Computed values

| Crystal | Symmetry | Case | Theory | Remark | Result | measured |
|---|---|---|---|---|---|---|
| TaFeGe | Pnma | (010) surface, 5.7 Å film | TM | - | vacuum work function 4.5 eV | - |
| hexagonal TaNbN2 | P-62m | - | GGA-PBEsol | - | C33 836.6 GPa; C44 245.1 GPa; ν_VRH 0.218; aggregate compressional wave velocity VP 7.580 km/s; transverse sound velocity vt of the polycrystalline aggregate 4.554 km/s; ΘD (elastic) 681.7 K | - |
| Ag2AuGaF6 | C2/m | (010) surface, 12.8 Å film | r2SCAN+D3(BJ)-ATM | - | computed bandgap 2.0 eV | - |
| TaTiSi2 | R-3m | (11-20) surface, 3.6 Å film | GGA-PBEsol | - | γ_surf 2.0 J m⁻² | - |
| hexagonal LaPtPdIn | P63mc | - | r2SCAN+SOC | - | heat of formation -0.9 eV per atom | - |
| orthorhombic dicopper tin trisulfide(010) slab | Fdd2 | t_film = 17.1 Å | GGA-PBEsol | - | valence band maximum below the vacuum level 4.8 eV | Cu2SnS3 (Cc): ionisation energy 5.18 eV (powder, photoemission yield spectroscopy) |
| Sc3IrGa5 | P31m | neutral Ga vacancy (9-fold site), 27-atom cell, from the pure elements | r2SCAN+SOC | doubtful: it includes the strain energy of another functional's geometry | E_form 2.1 eV | - |
| tetragonal Ca4SnP | P4/mmm | - | GGA-PBEsol | - | incompressibility 39 GPa | - |
| BaPt2Sb2 | C2/m | neutral Sb vacancy (4-fold site), 40-atom cell | HSE03 | - | average DOS within approximately ±0.4 eV of the Fermi level 0.413 states/eV per atom | - |
| cubic Mg8Si3Ge | Pm-3m | - | vdW-DF | - | computed bandgap 0.4 eV | - |
| tetragonal STO | I4/mcm | point defect Mg_Ti, sublattice concentration 1/8 | r2SCAN+D3(BJ)-ATM | doubtful | total magnetization of the cell 0.339 μB; maximum local spin moment 0.044 μB | - |
| rhombohedral Ca4Pt2Pd | R-3m | - | LDA | - | average DOS within approximately ±0.4 eV of the Fermi level 0.326 states/eV per atom | - |
| orthorhombic Ca2VO3 | Immm | neutral antisite vanadium on the Ca sublattice, simulation box of 36 atoms | r2SCAN+D3(BJ) | - | total magnetization of the cell 3 μB; maximum local spin moment 2.346 μB | - |
| hexagonal CaYPd4Al2(11-20) slab | P-6m2 | t_film = 6.5 Å | mBEEF | - | average DOS within approximately ±0.2 eV of the Fermi level 0.504 states/eV per atom | - |
| hexagonal ThPtAl | P-62m | - | r2SCAN+SOC | - | average DOS within approximately ±0.2 eV of the Fermi level 0.386 states/eV per atom | - |
| AgCd2GaO4 | I-42m | (100) surface, 5.1 Å film | r²SCAN | - | electron affinity χ 5.2 eV | - |